{"compound": "K2CsAsO4", "space_group": "I-42m", "system": "at 10 GPa", "method": "GGA-PBEsol", "static dielectric constant": 8.6}
{"compound": "SnSr4Te5", "space_group": "R-3m", "method": "r2SCAN+rVV10", "calculated smallest direct gap [eV]": 1.750}
{"compound": "Sr2Ba2SbBr5", "space_group": "Immm", "method": "PET-OMat-S+D3(BJ) (machine-learned potential)", "elastic Debye temperature [K]": 158.6}
{"compound": "zinc-blende BP", "space_group": "F-43m", "system": "-2% uniaxial strain along [110]", "method": "PBEsol on HSE06 bands + SOC", "electron mobility at 300 K (mean over directions) [cm²/(V s)]": 1737, "electron mobility at 300 K (along the stress) [cm²/(V s)]": 1401, "electron mobility at 300 K (across the stress, on average) [cm²/(V s)]": 1905, "hole mobility at 300 K (mean over directions) [cm²/(V s)]": 3436, "hole mobility at 300 K (along the stress) [cm²/(V s)]": 5935, "hole mobility at 300 K (across the stress, on average) [cm²/(V s)]": 2187, "experiment": "unstrained BP (sphalerite, low-temperature, F-43m): hole mobility = 70 cm²/(V s) (298 K); unstrained BP (zincblende, F-43m): electron mobility = 120 cm²/(V s)"}
{"compound": "HfCu2P2", "space_group": "P-3m1", "system": "at 4 GPa", "method": "HSE", "density of states within about 0.2 eV of the Fermi level [states/eV per atom]": 0.076}
{"compound": "BiNO2F6", "space_group": "Cmmm", "system": "at 3 GPa", "method": "rVV10", "remark": "doubtful: it relaxed to a cell whose proportions differ from the given one's by over 8%; without LO-TO splitting", "highest zone-center phonon [cm⁻¹]": 2317}
{"compound": "AuH4WNS4", "space_group": "I-4", "method": "vdW-DF2", "lowest optical phonon at the zone centre (negative if imaginary) [cm⁻¹]": -197.1}
{"compound": "AlBP2", "space_group": "Pmn21", "method": "HSE", "calculated band gap [eV]": 1.25}
{"compound": "Al4Ga3Ca", "space_group": "P4/mmm", "method": "PET-OMat-S (machine-learned potential)", "remark": "without LO-TO splitting", "highest zone-center phonon [cm⁻¹]": 288}
{"compound": "InVO4", "space_group": "Cmcm", "method": "DD-PBE0", "calculated band gap [eV]": 5.57}
{"compound": "Cu2Pt3", "space_group": "P-3m1", "method": "SevenNet-l3i5 (machine-learned potential)", "remark": "without LO-TO splitting", "highest zone-center phonon [cm⁻¹]": 220}
{"compound": "Zr3Ir6FeCo2", "space_group": "C2/m", "method": "MS-B86bl", "remark": "not the ground state", "magnetic moment [μB per atom]": 0.19}
{"compound": "WZ indium monophosphide", "system": "-2.4% biaxial strain in the (11-20) plane", "method": "GFN1-xTB (tight binding)", "volume [Å³ per atom]": 26.0, "experiment": "unstrained InP (F-43m): volume = 25.41 Å³/atom (diffraction)"}
{"compound": "CdBa2SeO6", "space_group": "Fm-3m", "method": "HSEsol+SOC", "calculated smallest direct gap [eV]": 1.690}
{"compound": "BaO", "space_group": "P63mc", "method": "LDA", "lowest optical phonon at the zone centre (negative if imaginary) [cm⁻¹]": 42.28, "mean electronic relative permittivity": 4.075, "long-wavelength refractive index (mean over directions)": 2.019, "birefringence (extraordinary less ordinary index)": 0.051, "experiment": "BaO (Fm-3m): electronic permittivity = 4 (298 K), refractive index = 1.98 (at 589.3 nm, 293 K)"}
{"compound": "AlGaAu2Ca", "space_group": "I-4m2", "method": "GGA-PBEsol", "bulk modulus [GPa]": 85}